[HSE06 hybrid DFT] MoIr3Pt2 (space group C2/m): average volume per atom = 14.5 Å3/atom
[DFT (PBEsol)] Co2N (space group Pbcn): average volume per atom = 8.7 Å3/atom; vs experiment: Co2N (Pnnm): volume 9.52 Å³/atom (diffraction)
[vdW-DF] N3Cl (space group Cmc2_1), pressure: 4 GPa: average volume per atom = 15.1 Å3/atom
[r2SCAN meta-GGA] V3NbRu2 (space group P4/mmm): average volume per atom = 14.1 Å3/atom
[r2SCAN meta-GGA] Ru9Pt (space group P-6m2), pressure: 5 GPa: average volume per atom = 13.5 Å3/atom
[SevenNet-0 (machine-learned potential)] AlB3N3P (space group Amm2): average volume per atom = 8.9 Å3/atom
[r2SCAN meta-GGA] Ta6W5Ru (space group Immm): average volume per atom = 16.6 Å3/atom
[DFT (PBEsol)] BaMn3O4 (space group Cmmm): average volume per atom = 14.5 Å3/atom